Simulation summary

trigonal Sn₃Se₄Te₂ in P3̄m1, +1.6% axial strain along [112̄0] at fixed cross-section; r²SCAN+D3(BJ) (remark: without LO-TO splitting); ω_max(Γ): 240 cm-1
monoclinic MgAg₂SnSe₃Te in Cm; r2SCAN; average Ag-site bond length (4 nearest neighbors): 2.682 Å
antifluorite Li₂Te, under biaxial strain of -0.5% in the (001) plane; LC-ωPBE; calculated min. direct gap: 8.675 eV; E(ε) − E(0): 0.356 meV per atom; average in-plane stress (tensile positive): -0.205 GPa
Ba2TiOS3 in Immm, on the lattice of Ba2HfOS3; MS-PBEl; calculated min. direct gap: 1.177 eV
trigonal HfNbS₂Te₂ in P3m1; LDA; mean atomic volume: 23.1 A^3/atom
orthorhombic Co₂C in Pnnm, -1.2% [100] uniaxial strain; MACE-MPA-0 (machine-learned potential); mean atomic volume: 9.1 A^3/atom [experiment: unstrained Co2C (Pnnm): volume 9.38 Å³/atom (diffraction)]
monoclinic RbFeS₂ in C2/c; r²SCAN+rVV10 (remark: doubtful: it includes the strain energy of another functional's geometry); formation energy: -1.10 eV per atom
In2Al2SbAs3 in P-4m2, -0.75% uniaxial strain along [001]; r²SCAN+SOC; calculated band-gap energy: 0.65 eV
Nb5V3Au4 in P1; r2SCAN (remark: doubtful: the cell and its end members may not have kept one structure); excess enthalpy over a mechanical mixture of C2/m V₂Au and C2/m Nb₂Au: 18.32 meV per atom
tetragonal RbCs₂OCl in P4/mbm; PBEsol; formation energy: -1.39 eV per atom
monoclinic BeCd₂STe₂ in Cm; LDA; m_e*: 0.13 mₑ
orthorhombic FrNa₄Br₅ in Immm; r2SCAN; formation energy: -1.84 eV per atom
Ti4CuAgAl6 in C2/m; SevenNet-l3i5 (machine-learned potential); formation energy: -0.37 eV per atom
tetragonal Zr₂Mg in I4/mmm; HSE06; mean atomic volume: 23.5 A^3/atom
orthorhombic InGa₂P₃ in Imm2; PBEsol; mean atomic volume: 21.7 A^3/atom
Cd5Se3Te2 in Imm2; PET-OMAD-S+D3(BJ) (machine-learned potential); softest optical mode frequency at q = 0 (negative if unstable): 26.10 cm-1
cubic PtGa in Pm3̄m; HSE06; mean atomic volume: 14.9 A^3/atom
rhombohedral Mg₂HgO₃ in R3̄m; mBEEF (remark: doubtful: it includes the strain energy of another functional's geometry); formation energy: -2.11 eV per atom
tetragonal Hf₄PtPd in P4/mmm, +2.4% [001] uniaxial strain; PBEsol (remark: without LO-TO splitting); ω_max(Γ): 171 cm-1
monoclinic Co₂SbAsS₂ in P2₁, +3% [001] uniaxial strain; HSE06 (remark: without LO-TO splitting); ω_max(Γ): 394 cm-1
monoclinic YCuTe₂ in Cm; PBEsol; length of lattice vector a: 7.426 Å; unit cell dimension b: 4.293 Å; cell parameter along the c axis: 6.777 Å; calculated density: 6.267 g/cm^3; average distance from each atom to its closest neighbor: 2.673 Å; average distance from Te to the nearest atom: 2.570 Å
Rb3ZnF6 in P-1; HSE06; mean atomic volume: 18.8 A^3/atom
rhombohedral SrPtH₂ in R3̄m; r2SCAN; calculated min. direct gap: 1.548 eV
monoclinic MgZnHg₄Se₄Te₂ in Cm, at 4 gigapascals; PBEsol; softest optical mode frequency at q = 0 (negative if unstable): 12.71 cm-1